Computed values

Calculations on MoReS2Se2 (space group P-6m2) with PBE+D3(BJ) yield a cell volume per atom of 18.0 Å³/atom. Calculations on CdPd (space group Pm3̄m) with DFT (PBEsol) yield a cell volume per atom of 16.6 Å³/atom. In experiments on CdPd (P4/mmm), the volume is 16.64 Å³/atom (diffraction). Calculations on SnSSe (space group P3m1) with PBE+D3(BJ) yield a cell volume per atom of 24.2 Å³/atom. With DFT (PBEsol), we obtain for MnRu2Al (space group I4/mmm) a cell volume per atom of 12.8 Å³/atom. With AM05, we obtain for Cu₂GaAlO₄ (space group P3̄m1) a cell volume per atom of 10.4 Å³/atom. With MACE-MPA-0 (machine-learned potential), we obtain for barium disilicide (BaSi₂) (space group P6/mmm) (-0.5% uniaxial strain along [1-100]) a cell volume per atom of 25.6 Å³/atom. In experiments on unstrained BaSi2 (P6/mmm), the volume is 26.87 Å³/atom (diffraction). With PET-MAD-S 1.6 (machine-learned potential), we obtain for Cs₂NaBr₃ (space group P3̄m1) a cell volume per atom of 39.7 Å³/atom. With DFT (PBEsol), we obtain for Mg₂GeSiN₄ (space group Pc) (at 2.5 GPa) a cell volume per atom of 11.0 Å³/atom.